Computed values

r2SCAN+U run on PbCo(TeO₃)₂ in P2₁/c finished: volume per atom = 14.9 Å³ per atom
HSE run on Li2GeO3 in Cmc21 finished: theoretical minimum direct energy gap = 5.73 eV [measured: optical gap = 6.0 eV]
r²SCAN run on HfNiBe in Pnma finished: incompressibility = 154 GPa
r2SCAN+rVV10 run on PbVO₃ in I4₁md finished: total magnetic moment per atom = 0.10 Bohr magnetons per atom
r²SCAN run on Li3Lu3As4 in R-3m finished: total magnetic moment per atom = 0.00 Bohr magnetons per atom
r²SCAN run on FeS in P4₂/mmc finished: theoretical minimum direct energy gap = 0.99 eV [measured: FeS (P-62c): band gap = 0.1 eV (p-type)]
r²SCAN run on MgHgSiS₄ in I-4 finished: theoretical VBM–CBM gap = 2.33 eV
r²SCAN run on LiRhB in Fddd finished: formation energy per atom = -0.51 eV per atom
GGA-PBE run on CeB3C3 in Pm-3n finished: shear modulus = 163.6 GPa, Young's modulus of elasticity = 403 GPa
r2SCAN+U run on Ba2Mn2O5 in I4/mmm finished: formation energy per atom = -2.46 eV per atom
r²SCAN run on UNSe in Cmce (remark: the magnetic order is undecided) finished: largest atomic magnetic moment = 1.63 μ_B, net magnetization = 0.42 T, absolute spin polarisation at the Fermi level = 100 %, energetic preference for ferromagnetism over the lowest-lying alternative ordering = 4 meV per magnetic atom
GGA-PBE run on D03 Fe₃Ga in Fm-3m finished: total magnetic moment per atom = 1.54 Bohr magnetons per atom
r²SCAN run on MgZn₂P₂ in P-3m1 finished: D_calc = 4.17 g/cm^3, E_compound − E_competing phases = -28 meV atom⁻¹, crystal binding energy relative to isolated atoms = 2.77 eV per atom
DD-RSH-CAM with spin-orbit coupling run on LiCd₂AlS₄ in I-42m finished: theoretical DD-RSH-CAM direct–fundamental gap difference E_g,dir − E_g = 0.00 eV
r²SCAN run on KAg₃Bi₂O₆ in C2 finished: D_calc = 6.78 g/cm^3, crystal binding energy relative to isolated atoms = 3.45 eV per atom
HSEsol run on KAu3S2 in P-3m1 finished: formation energy per atom = -0.45 eV per atom